{"formula": "tetragonal Ag2MnI4", "sg": "P-42m, #111", "xc": "DD-RSH-CAM", "calculated maximum gap around the Fermi energy [eV]": 4.062, "calculated energy of the lowest unoccupied state relative to the highest occupied state [eV]": 4.062, "max. atomic spin moment m_s [μ_B]": 4.639}
{"formula": "tetragonal Ga2GeTe", "sg": "I-42d, #122", "case": "(110) slab, 4.2 Å slab", "xc": "DFT-HSE06", "valence band maximum below the vacuum level [eV]": 5.4}
{"formula": "β-beryllium monoxide", "xc": "DFT-HSE06", "calculated maximum gap around the Fermi energy [eV]": 9.188, "calculated energy of the lowest unoccupied state relative to the highest occupied state [eV]": 9.188, "observed": "BeO (wurtzite, P63mc): band gap 10.6 eV"}
{"formula": "Ga3BNP3", "sg": "Cm", "xc": "DFT-HSE06", "calculated E_gap [eV]": 1.3}
{"formula": "orthorhombic Ta5NbMo6", "sg": "Immm, #71", "case": "(001) slab, 20.3 Å slab", "xc": "DFT (LDA)", "work function [eV]": 4.5}
{"formula": "hexagonal Sc2Fe3Si", "sg": "P6_3/mmc, #194", "case": "(10-10) slab, 4.2 Å slab", "xc": "DFT-PBEsol", "mean NN distance [Å]": 2.410, "slab thickness d between the centres of the outermost atoms [Å]": 3.122, "minimum distance between any two atoms [Å]": 2.240}
{"formula": "Bi2O2BrI", "case": "neutral Bi_I defect in a sheet, 24-site supercell, all Δμ = 0 relative to the elemental phases", "xc": "MACE-MPA-0 (machine-learned potential)", "formation enthalpy [eV]": 2.9}
{"formula": "hexagonal Sr3NBi", "sg": "P6_3/mmc, #194", "case": "(11-20) slab, 10.9 Å slab", "xc": "DFT-r2SCAN", "work function [eV]": 2.4}
{"formula": "Zr4SnSe10", "case": "nanosheet", "xc": "DFT-HSE06", "calculated maximum gap around the Fermi energy [eV]": 1.116, "calculated energy of the lowest unoccupied state relative to the highest occupied state [eV]": 1.116}
{"formula": "Sr4CaS5", "sg": "I4/mmm", "case": "(100) surface, 8.4 Å film", "xc": "DFT-PBEsol", "valence band maximum below the vacuum level [eV]": 4.2}
{"formula": "rhombohedral BiAs3", "sg": "R-3m, #166", "case": "neutral V_As defect, supercell of 32 atoms", "xc": "HLE17", "D(E) averaged from about 0.4 eV below to about 0.4 eV above E_F [states/eV per atom]": 0.217}
{"formula": "hexagonal Ti2MoAlC2", "sg": "P6_3mc, #186", "case": "neutral Ti_Al defect, 48-site supercell, all Δμ = 0 relative to the elemental phases", "xc": "PET-MAD-S 1.6 (machine-learned potential)", "formation enthalpy [eV]": 0.5}
{"formula": "trigonal Ca3Zn2Ga", "sg": "P-3m1, #164", "xc": "DFT-PBEsol", "incompressibility [GPa]": 39}
{"formula": "NbVCu2Ge4", "sg": "P4mm", "case": "Ta substituting for V, 1 in 4", "xc": "DFT (LDA)", "D(E) averaged from about 0.4 eV below to about 0.4 eV above E_F [states/eV per atom]": 0.328}
{"formula": "tetragonal RhIrAl4", "sg": "P4/mmm, #123", "case": "Mn_Rh defect, 1 of 4 replaced", "xc": "DFT-r2SCAN", "D(E) averaged from about 0.4 eV below to about 0.4 eV above E_F [states/eV per atom]": 0.305, "degree of spin polarisation around E_F [%]": 0.50, "cell spin magnetic moment [μ_B]": 2.122, "max. atomic spin moment m_s [μ_B]": 2.606}
{"formula": "rhombohedral Ba2SrLa4O9", "sg": "R3, #146", "xc": "DFT-HSE06", "mean atomic volume [Å³ per atom]": 19}